Computed values

Si8C7Ge (No. 156)
functional: LDA
volume: 11.6 Å³/atom

ZnCdAl4Se8 (No. 5)
functional: PBEsol+D3(BJ)
remark: doubtful: it includes the strain energy of another functional's geometry
formation energy: -0.70 eV/atom

CdZn3O4 (I-42m), on the lattice of MgZn3O4
functional: r2SCAN
mean distance to the nearest neighbour: 1.949 Å
mean distance from the Cd site to its 4 nearest neighbours: 2.138 Å

Ni2AuPb (Fm-3m)
functional: revPBE
calculated band gap: 0.00 eV

Li2AgCd (F-43m)
functional: PBEsol
density: 5.762 g/cm³
mean distance to the nearest neighbour: 2.798 Å
lattice constant a: 6.463 Å
mean distance from the Cd site to its 8 nearest neighbours: 2.798 Å

ScGaO3 (C2/m)
functional: MACE-MPA-0+D3(BJ) (machine-learned potential)
formation energy: -2.94 eV/atom

SnSi3Ge4 (No. 8), +0.8% (001) biaxial strain
functional: r2SCAN
volume: 23.3 Å³/atom

BaNiS2 (No. 129), uniaxial strain ∥ [110]: +1%
functional: MS2
density of states within about 0.2 eV of the Fermi level: 0.326 states/eV per atom

monoclinic CuMnO2
functional: MACE-MPA-0 (machine-learned potential)
remark: not the ground state
volume: 12.3 Å³/atom
observed: volume 11.38 Å³/atom (diffraction)

GaB7N4As4 (No. 25)
functional: GFN1-xTB (tight binding)
volume: 12.7 Å³/atom

Ti3MoSi8 (No. 38)
functional: LDA
formation energy: -0.56 eV/atom

InNbC2 (No. 186), +1.2% (11-20) biaxial strain
functional: PBEsol
strain normal to the (11-20) plane: -1.057 %

Au2PbP2 (No. 63)
functional: LAK
density of states within about 0.2 eV of the Fermi level: 0.322 states/eV per atom

CrTiNbN3 (No. 156), +1% (11-20) biaxial strain
functional: PBEsol
lattice constant a: 3.023 Å
lattice constant c: 7.296 Å
density: 6.809 g/cm³
mean distance to the nearest neighbour: 2.089 Å
shortest distance from N to its first shell of neighbours: 2.054 Å
longest distance from N to its first shell of neighbours: 2.206 Å

PtAu (No. 221)
functional: revPBE
remark: doubtful: it includes the strain energy of another functional's geometry
energy relative to the CuPt type structure: 90.33 meV/atom

FePt (R-3m)
functional: PBE
density of states within about 0.2 eV of the Fermi level: 0.741 states/eV per atom
mean Fermi velocity: 4.511 10⁵ m/s
spin polarisation near the Fermi level: -50.14 %
largest spin moment on one atom: 2.830 μB
observed: FePt (chemically ordered): ordered moment 2.8 μB (for Fe, neutron diffraction)

Al2PSb (No. 160), at 1 gigapascals
functional: PBE
lowest optical phonon at the zone centre (negative if imaginary): 72.76 cm⁻¹

Mn2Sb (dimanganese antimonide) (No. 129), opposite spins on successive (100) layers
functional: WC
density of states within about 0.2 eV of the Fermi level: 1.089 states/eV per atom

ZnCd3Te4 (No. 215)
functional: PBEsol
Poisson's ratio (Hill average): 0.335
longitudinal speed of sound in a polycrystal: 3.348 km/s
transverse speed of sound in a polycrystal: 1.667 km/s
elastic Debye temperature: 174.5 K

MgSiO3 (magnesium metasilicate) (No. 155)
functional: MACE-MPA-0+D3(BJ) (machine-learned potential)
elastic constant C44: 126.8 GPa
Poisson's ratio (Hill average): 0.257
longitudinal speed of sound in a polycrystal: 9.994 km/s
transverse speed of sound in a polycrystal: 5.714 km/s
elastic Debye temperature: 917.7 K
observed: MgSiO3 (bridgmanite, Pnma): longitudinal speed of sound 10.94 km/s; MgSiO3 (orthorhombic): Poisson's ratio 0.216 (single crystal, 298 K, Hill average from single-crystal elastic constants, Brillouin scattering); MgSiO3 (perovskite, Pnma): transverse speed of sound 6.69 km/s (298 K, isotropic average); MgSiO3 (phase not stated): Debye temperature 710 K

In2Si2O7 (C2/m), +2.4% uniaxial strain along [100], other dimensions held
functional: PET-OMat-S (machine-learned potential)
energy relative to the unstrained cell: 5.288 meV/atom
uniaxial stress, positive in tension: 5.522 GPa

ScInO3 (No. 155), uniaxial strain ∥ [1-100]: -0.5%
functional: PBEsol
calculated smallest direct gap: 3.126 eV

MnNbBi2 (No. 164)
functional: PBEsol
density of states within about 0.2 eV of the Fermi level: 0.551 states/eV per atom
mean Fermi velocity: 2.759 10⁵ m/s
spin polarisation near the Fermi level: -15.65 %
largest spin moment on one atom: 3.447 μB

TiC (P63/mmc), +2% biaxial strain in the (10-10) plane
functional: PBEsol
lattice constant c: 4.336 Å
density: 4.145 g/cm³
mean distance to the nearest neighbour: 2.060 Å
shortest distance from C to its first shell of neighbours: 2.060 Å
longest distance from C to its first shell of neighbours: 2.168 Å
strain normal to the (10-10) plane: -2.449 %
observed: unstrained TiC (Fm-3m): density 4.92 g/cm³ (298 K)